Computed values

formula	symmetry	theory	computed VBM–CBM gap [eV]	experiment
monoclinic AgInW<sub>2</sub>O<sub>8</sub> (silver indium tungstate)	P2/c	HSE06	3.83	AgInW2O8 (P2/c): band gap = 3.12 eV (nanostructure, UV-vis diffuse reflectance)
trigonal NaLiBa<sub>2</sub>F<sub>6</sub>	P-3m1	r²SCAN	7.96	-